Formula	Symmetry	System	Method	Remark	Result	measured
fluorite CdF<sub>2</sub>	-	(111) facet, 15.8 Å thick film	HSE06@PBE	-	CBM depth below vacuum 4.93 eV	CdF2 (fluorite, Fm-3m): electron affinity 4 eV (single crystal, photoemission yield)
HgMgSeTe	Cm	-	PET-OMat-S (machine-learned potential)	-	cell volume per atom 31.9 Å3/atom	-
AlBN2	P3m1	(11-20) surface, 8.6 Å film	DFT-r2SCAN	-	computed bandgap energy 3.11 eV	-
WMo3S8	P-6m2	Sb substituting for Mo (site 2 of 2), 1 in 12	PBE+D3(BJ)	-	net spin magnetisation per cell 0.948 Bohr magnetons; largest on-site spin moment 0.187 Bohr magnetons	-
BiSbTe<sub>3</sub>	P2<sub>1</sub>/m	nanosheet, 2 ML	DFT-PBEsol	-	computed bandgap energy 0.44 eV	-
GeSiO<sub>4</sub>	I4<sub>1</sub>md	(110) facet, 8.6 Å thick film	r²SCAN+rVV10	-	valence band maximum below the vacuum level 8.88 eV	-
Ga<sub>2</sub>SiTe	P3m1	(11-20) facet, 8.3 Å thick film	HSE06+D3(BJ)	-	valence band maximum below the vacuum level 5.20 eV	-
AlScN<sub>2</sub>	P-4m2	neutral aluminum vacancy (V<sub>Al</sub>), calculated in a cell of 32 atoms	DFT-PBE	-	net spin magnetisation per cell 3 Bohr magnetons; largest on-site spin moment 0.195 Bohr magnetons	-
rhombohedral FeLaO<sub>3</sub>	R-3c	-	CHGNet 0.3.0 (machine-learned potential)	-	cell volume per atom 12.5 Å3/atom	FeLaO3 (Pnma): volume 12.10 Å³/atom (50 K, diffraction)
Al<sub>2</sub>RhRu	P4/mmm	(110) facet, 10.5 Å thick film	DFT-PBEsol	doubtful	density of states within about 0.2 eV of the Fermi energy 0.601 states/eV per atom	-
NbTaP<sub>2</sub>	Pc	-	LAK	-	cell volume per atom 16.2 Å3/atom	-
InGaPAs	Pmc21	-	r²SCAN+D3(BJ)	doubtful: it includes the strain energy of another functional's geometry	E<sub>f</sub> -0.40 eV atom⁻¹	-
Al2SeS	P-6m2	As substituting for Se, 1 in 8	LAK	-	computed widest DOS gap near the Fermi level E<sub>F</sub> 1.419 eV; computed energy separation between the highest filled and lowest empty states 0.000 eV	-
AlScGa<sub>4</sub>N<sub>6</sub>	Cm	-	AM05	-	computed bandgap energy 2.27 eV	-
chalcopyrite SnCdAs<sub>2</sub>	I-42d	(110) facet, 8.6 Å thick film	DFT-PBEsol	-	CBM depth below vacuum 4.35 eV	SnCdAs2 (I-42d): electron affinity 4.9 eV
TaFeN<sub>2</sub>	P-6m2	(11-20) facet, 8.8 Å thick film	MACE-MPA-0 (machine-learned potential)	-	E<sub>surf</sub> 0.73 J/m^2	-